At the LDA level, zinc-blende AlP [F-43m] shows a calculated band gap of 1.46 eV. When it is measured, the band gap is 2.52 eV.
At the PBEsol level, L12 TiRh3 shows a density of states within about 0.2 eV of the Fermi level of 0.868 states/eV per atom, a mean Fermi velocity of 4.206 10⁵ m/s, a Drude plasma energy (mean over directions) of 6.126 eV and a resistivity times mean free path, ρλ (mean over directions) of 6.913 10⁻¹⁶ Ω m².
According to PBEsol, tetragonal ordered In0.5Ga0.5N [P-4m2] has a volume of 13.3 Å³ per atom.
At the PBEsol level, hcp Zn [P63/mmc] (+2.4% biaxial strain in the (0001) plane) (remark: doubtful: the average over energy may be far from the value at the Fermi level itself, and can even change the other way) shows a density of states within about 0.2 eV of the Fermi level of 0.237 states/eV per atom.
According to PBEsol, trigonal ordered GaP0.5As0.5 [P3m1] has a density of 4.775 g/cm³, a mean distance to the nearest neighbour of 2.382 Å, a lattice constant a of 3.909 Å, a lattice constant c of 6.448 Å and a mean distance from the Ga site to its 4 nearest neighbours of 2.402 Å.
According to LDA, rhombohedral TiTaVC2 [R3m] has a density of states within about 0.2 eV of the Fermi level of 0.425 states/eV per atom.
According to PBEsol, zinc-blende CdTe [F-43m] has a volume of 34.2 Å³ per atom. In experiments on it, the volume is 34.01 Å³/atom (diffraction).
At the PBEsol level, K2Te [Fm-3m] (at 4.5 GPa) shows a bulk modulus of 33 GPa.
At the LDA level, alpha-BeSO4 ((001) plane strained biaxially by +2.4%, remaining dimensions unchanged) shows a calculated band gap of 6.95 eV.
According to HSE06@PBE, 3C-SiC [F-43m] (at a pressure of 4 GPa) has a calculated smallest direct gap of 5.788 eV. In experiments on SiC (3C, F-43m) at ambient pressure, the smallest direct gap is 6.0 eV (298 K).
According to PBEsol, CsCl-type HfRu has a density of states within about 0.2 eV of the Fermi level of 0.225 states/eV per atom, a mean Fermi velocity of 6.634 10⁵ m/s, a Drude plasma energy (mean over directions) of 4.423 eV and a resistivity times mean free path, ρλ (mean over directions) of 20.65 10⁻¹⁶ Ω m².
At the LDA level, ZnAl2O4 spinel (under uniaxial strain of +0.8% in the [001] direction) shows a calculated smallest direct gap of 4.163 eV.
At the PBEsol level, tetragonal Cd2HgSe3 [I-4m2] shows a density of 6.431 g/cm³, a mean distance to the nearest neighbour of 2.642 Å, a lattice constant a of 4.327 Å, a lattice constant c of 18.27 Å and a mean distance from the Hg site to its 4 nearest neighbours of 2.658 Å.
According to PBEsol, cubic Zr3NbN4 [Pm-3m] (constrained to the Ti3NbN4 lattice) has a resistivity at 300 K of 9.5 μΩ cm.
According to PET-MAD-S 1.6 (machine-learned potential), cubic CdF2 (under uniaxial strain of -2% in the [001] direction) has an energy relative to the unstrained cell of 2.497 meV/atom and a uniaxial stress, positive in tension of -3.125 GPa.
According to PBEsol, WNbMo2 [P2/m] (remark: without LO-TO splitting) has a top optical phonon of 262 cm⁻¹.